Formula & Symmetry & System & Functional & Remark & Mean atomic volume [Å³ per atom] & observed \\
\hline
TaNbCr4 & F-43m & - & OFR2 & - & 13 & - \\
VCoSi & P6$_{3}$/mmc & - & DFT (PBEsol) & - & 11 & VCoSi (Pnma): volume 12.23 Å³/atom (293 K, diffraction) \\
Hf1 S2 Se2 Ta1 & Cm, No. 8 & - & rVV10 & - & 23 & - \\
Hf$_{3}$Zr$_{3}$PtPd & R3 & m/n superlattice, m = 1, n = 1 & hybrid DFT (HSE06) & - & 20 & - \\
AgIn$_{3}$Sb$_{2}$Se$_{2}$ & P$\bar{4}$m2 & - & DFT (r2SCAN) & - & 32 & - \\
L21 TaCo$_{2}$Al & - & - & DFT (PBEsol) & - & 13 & - \\
HfTaW$_{2}$Si$_{2}$ & Fmm2 & - & DFT (PBEsol) & - & 15 & - \\
ZrNb$_{2}$MoS$_{8}$ & Cm & - & r2SCAN+D3(BJ) & - & 20 & - \\
InBiTeSe & P3m1 & 3 + 3 superlattice & PET-OMAD-S+D3(BJ) (machine-learned potential) & - & 28 & - \\
Fe$_{3}$Ir$_{4}$Cu & P4/mmm & - & MACE-MPA-0 (machine-learned potential) & not the ground state & 13 & - \\
AgAuSnO$_{2}$ & C2/c & - & DFT (r2SCAN) & - & 17 & - \\
La$_{2}$NiPtGe$_{4}$ & Amm2 & m/n superlattice, m = 1, n = 1 & DFT (PBEsol) & - & 20 & - \\
V2CGe & P63/mmc & - & DFT (r2SCAN) & - & 12 & - \\
Ga$_{2}$S$_{2}$Te & I4$_{1}$md & - & DFT (LDA) & - & 24 & - \\
Rb$_{2}$CaMgSb$_{2}$ & P$\bar{4}$m2 & - & revTPSS & - & 38 & - \\
Ge$_{2}$HfZrO$_{6}$ & Pm & m/n superlattice, m = 1, n = 1 & SevenNet-l3i5 (machine-learned potential) & - & 15 & - \\
Ni$_{2}$SnSb & Amm2 & - & PET-OMat-S (machine-learned potential) & - & 17 & - \\
Ta (tantalum) & Im$\bar{3}$m & - & DFT (LDA) & - & 17 & volume 18.01 Å³/atom (diffraction) \\
SrRhNiBiSb & Pma2 & m/n superlattice, m = 2, n = 2 & SevenNet-l3i5 (machine-learned potential) & - & 23 & - \\
Y$_{2}$NiRh & Pmmn & m/n superlattice, m = 2, n = 2 & SevenNet-0 (machine-learned potential) & - & 22 & - \\
Cs$_{3}$RbSn$_{4}$Bi$_{2}$Sb$_{2}$ & Cm & m/n superlattice, m = 1, n = 1 & MACE-MPA-0 (machine-learned potential) & - & 42 & - \\
NbTaCo3Ag & R3m & - & DFT (r2SCAN) & - & 14 & - \\
YCu$_{4}$In & F$\bar{4}$3m & - & DFT (PBEsol) & - & 15 & - \\
AgInTe$_{2}$ (silver indium telluride) & Pmn2$_{1}$ & - & PET-OMat-S (machine-learned potential) & - & 35 & AgInTe2 (I-42d): volume 33.02 Å³/atom (diffraction) \\